calcium gallium oxide (Ca2Ga2O5) in #46
functional: PBEsol
remark: doubtful
directionally averaged hole effective mass (harmonic mean): 1.020 m_0

BGa2NP2 in #8
functional: r2SCAN
formation energy per atom: -0.39 eV/atom

Au2CaGeS2Se2 in #5
functional: MACE-MPA-0+D3(BJ) (machine-learned potential)
formation energy per atom: -0.65 eV/atom

V3NbMn4 in Pmmm
functional: RPA@r2SCAN
remark: doubtful: it includes the strain energy of another functional's geometry
formation energy per atom: -0.22 eV/atom

BrCoLaNb2O7 in #123
functional: PET-OMat-S (machine-learned potential)
B0: 132 GPa

barium ruthenium bismuth phosphide (BaRu2BiP) in #107
functional: HSE12s
elastic stiffness constant C33: 62.42 GPa
elastic stiffness constant C44: 32.59 GPa
Poisson's ratio from the Hill-averaged bulk and shear moduli: 0.292
longitudinal acoustic velocity (polycrystalline average): 3.703 km s⁻¹
polycrystalline shear wave velocity: 2.006 km s⁻¹
elastic Debye temperature θD: 235.1 K

As6Ga4In3Sb in #160, +2% biaxial strain in the (0001) plane
functional: r2SCAN
mean atomic volume: 26.9 Å³ per atom

LaAg3Sb2 in P-3m1, +1.12% shear strain between [1-100] and [11-20]
functional: PBEsol
strain energy per atom: 0.402 meV/atom
shear stress τ: 0.502 GPa

BaCa5Ir2O12 in P1
functional: SevenNet-l3i5 (machine-learned potential)
mean atomic volume: 15.0 Å³ per atom

calcium gallium nitride (Ca5Ga2N4) in #64
functional: r2SCAN
mean atomic volume: 17.5 Å³ per atom

Fe-Ir-In compound FeIr4In3 in #123, +2.4% biaxial strain in the (001) plane, other dimensions held
functional: GAM
remark: doubtful: it relaxed to a cell whose proportions differ from the given one's by over 8%
average DOS within approximately ±0.2 eV of the Fermi level: 0.729 states/eV per atom
DOS spin polarization near EF: -31.44 %
highest spin magnetic moment among all atomic sites: 3.454 μ_B
strain energy per atom: 18.55 meV/atom
average in-plane stress (σxx + σyy)/2 (tensile > 0): 7.403 GPa

rutile MoO2 in P42/mnm, -0.75% biaxial strain in the (110) plane
functional: r2SCAN
a-axis length: 4.626 Å
cell parameter along the c axis: 3.165 Å
volumetric mass density: 6.275 g/cm³
mean nearest-neighbour (NN) spacing: 1.991 Å
shortest bond length from Mo to its first coordination sphere: 1.981 Å
longest center-to-vertex distance in the Mo coordination polyhedron: 2.040 Å
expt.: unstrained MoO2 (P21/c): density 6470 kg/m³ (298 K); unstrained MoO2 (P42/mnm): a = 4.847, c = 2.814 Å (diffraction)

lanthanum titanium bismuth oxide (LaTi2BiO6) in #107
functional: r2SCAN
remark: doubtful: two programs disagree under PBEsol
average DOS within approximately ±0.2 eV of the Fermi level: 0.341 states/eV per atom

V-Cr compound V7Cr6 in #166, +3% biaxial strain in the (0001) plane
functional: MACE-MPA-0 (machine-learned potential)
mean atomic volume: 13.2 Å³ per atom

V-Pd compound VPd7 in #139, +3% biaxial strain in the (110) plane
functional: r2SCAN
remark: doubtful
strain energy per atom: 26.01 meV/atom

C22H12Te4 in #2
functional: r2SCAN+D3(BJ)
remark: doubtful: two programs disagree under rVV10
cell parameter along the c axis: 17.87 Å